First-principles data

When Co [Fm-3m] is calculated with PBEsol, the second-order elastic constant C44 is 162.7 GPa and the max. atomic spin moment m_s is 1.612 Bohr magnetons. Experiment gives Co (Fm-3m) a C44 of 92 GPa (298 K). Experiment gives Co (cubic close-packed (fcc), nanocrystalline, Fm-3m) an ordered moment of 1.8 μB (film, 21.6 nm, for Co, 300 K, SQUID magnetometry).
We ran PBE+D3(BJ) on Sn3CdO4 [P4mm] and found that its DOS near E_F (about ±0.2 eV) is 0.074 states/eV per atom.
We ran PBEsol on LuScO3 [P3m1] (-1% strain applied along the [1-100] axis) and found that its mean atomic volume is 11.5 Å3/atom.
We ran r²SCAN+rVV10 on ZrHfMg4O8 [C2/m] and found that its theoretical lowest direct band-gap energy E_dir is 4.573 eV.
When 1T-titanium diselenide (at 1 gigapascals) is calculated with MS2, the DOS near E_F (about ±0.2 eV) is 0.252 states/eV per atom and the mean magnitude of the group velocity on the Fermi surface is 4.198 10⁵ m/s.
When Sn2CuAg [P3m1] (lattice fixed to that of AgCuAl2) is calculated with PBEsol, the ρλ figure of merit for c-axis transport is 6.507 10⁻¹⁶ Ω m².
When Al3NPAs [P3m1] is calculated with PBE, the lowest zone-centre optic mode frequency (negative when imaginary) is 79.41 1/cm.
We ran PBE on Ga3In3N4As2 [P3m1] (-0.5% isotropic strain within the (10-10) plane) and found that its lattice parameter c is 18.07 Å, its mass density is 5.987 g/cm³, its average nearest-neighbor distance is 2.190 Å, its shortest As–neighbor distance in the first coordination shell is 2.362 Å, its first-shell As bond distance (max.) is 2.511 Å and its out-of-plane strain ε_⊥ for the (10-10) orientation is 0.392 %.
When Al2Ga6N7P [Cm] is calculated with PBE, the mass density is 5.013 g/cm³, the average nearest-neighbor distance is 1.967 Å, the cell parameter a is 22.15 Å, the cell length b is 3.275 Å, the lattice parameter c is 5.681 Å and the β (conventional cell) is 104.8 °.
We ran PBE+U on CuNiVF6 [P42nm] and found that its magnetization M is 0.44 μB/atom.
We ran PBE+D3(BJ) on tantalum(IV) sulfide (TaS2) [P-3m1] (lattice fixed to that of HfS2) (remark: without LO-TO splitting) and found that its highest Γ-point phonon frequency is 335 1/cm. Measurements on unstrained TaS2 (2H, P63/mmc) find a highest zone-centre phonon of 404 cm⁻¹ (single crystal, 300 K, Raman spectroscopy).
We ran r2SCAN on InCu3O2 [R-3m] and found that its lowest zone-centre optic mode frequency (negative when imaginary) is 61.96 1/cm.
We ran rev-vdW-DF2 on B2NP [P-6m2] (at 6 gigapascals) and found that its mean atomic volume is 11.5 Å3/atom.
We ran PBE on VNiAs2 [Pmn2_1] (-0.8% strain applied along the [100] axis) and found that its magnetization M is 0.24 μB/atom.
We ran r2SCAN on Ti2PbBaO6 [P4/mmm] and found that its theoretical lowest direct band-gap energy E_dir is 2.318 eV.
We ran PBE on orthorhombic tridymite (silicon dioxide) [C222_1] (-2% strain applied along the [001] axis) and found that its first-shell Si bond distance (max.) is 1.625 Å.
We ran PBE+D3(BJ) on Al2SeS [P-6m2] and found that its bulk modulus K is 32 GPa.
When Ga5In3TeSe7 [Cm] (biaxially strained by +2.4% in the (100) plane, cell otherwise fixed) is calculated with MACE-MPA-0+D3(BJ) (machine-learned potential), the ΔE vs. the undeformed cell is 9.420 meV per atom and the mean in-plane stress σ_∥ (positive = tensile) is 2.164 GPa.
We ran GW (G₀W₀@PBE) on BaLiP [P-6m2] (lattice fixed to that of LiBaAs) and found that its theoretical lowest direct band-gap energy E_dir is 1.237 eV.
When TiVGe2 [Immm] is calculated with r2SCAN, the DOS near E_F (about ±0.4 eV) is 0.591 states/eV per atom.
When silver bismuth tetraiodide (AgBiI4) [Imma] ([100], [001] shear strain component = +3%) is calculated with PBE (remark: doubtful), the average electron effective mass is 0.41 mₑ.
When RbKDy2S4 [C2/m] is calculated with PBE, the shortest K–neighbor distance in the first coordination shell is 3.260 Å and the first-shell K bond distance (max.) is 3.283 Å.
We ran PBEsol on Ga2Co3Fe3C [P4mm] (-0.5% isotropic strain within the (001) plane) and found that its magnetization M is 0.81 μB/atom.
When AlB3N2As2 [Pmm2] (lattice fixed to that of AlB3N2P2) is calculated with rev-vdW-DF2, the average nearest-neighbor distance is 1.598 Å and the mean first-shell distance at the As site is 1.927 Å.
We ran r2SCAN on wurtzite cadmium(II) oxide and found that its theoretical lowest direct band-gap energy E_dir is 0.161 eV. Experiment gives CdO (Fm-3m) a smallest direct gap of 2.2 eV.
We ran PBE on Ga5As3Sb2 [R3m] (+0.5% isotropic strain within the (0001) plane) and found that its cell parameter a is 4.225 Å, its lattice parameter c is 51.34 Å, its mass density is 5.128 g/cm³, its average nearest-neighbor distance is 2.531 Å, its shortest As–neighbor distance in the first coordination shell is 2.485 Å and its first-shell As bond distance (max.) is 2.559 Å.
When HfCaSb2S2 [P4mm] is calculated with PBE, the mean atomic volume is 23.5 Å3/atom.
When γ-cuprous iodide (at 2 gigapascals) is calculated with PBE+D3, the mean atomic volume is 27.0 Å3/atom. Experiment gives CuI (F-43m) at ambient pressure a volume of 27.74 Å³/atom (diffraction).
When B2 PdAl [Pm-3m] is calculated with PBE (remark: doubtful: the cell isn't fully relaxed), the second-order elastic constant C44 is 78.67 GPa, the Hill-averaged Poisson ratio is 0.355, the polycrystalline longitudinal elastic wave velocity v_l is 5.393 km s⁻¹, the transverse acoustic velocity v_T in polycrystalline form is 2.559 km s⁻¹ and the θ_D from the mean sound velocity is 350.6 K.
We ran r2SCAN on Mo3NbN4 [P2/m] (-1% strain applied along the [001] axis) and found that its mean atomic volume is 10.2 Å3/atom.
We ran revTPSS on Mo3W2VC6 [P3m1] (remark: doubtful: it includes the strain energy of another functional's geometry) and found that its formation energy is -0.24 eV/atom.
When ZrHfCl8 [P2] is calculated with LAK, the theoretical E_gap is 4.11 eV.